First-principles data

| crystal | space group | system | observed | theory | remark | result |
|---|---|---|---|---|---|---|
| indium monoantimonide (InSb) | P4/nmm, No. 129 | - | InSb (F-43m): volume 34.12 Å³/atom (diffraction) | r²SCAN+D4 | doubtful: it relaxed to a cell whose proportions differ from the given one's by over 8% | volume 29.2 Å³ per atom |
| AlGa$_{3}$N$_{4}$ | P3m1, No. 156 | -0.75% [11$\bar{2}$0] uniaxial strain | - | GGA-PBEsol | - | mean transverse strain 0.184 % |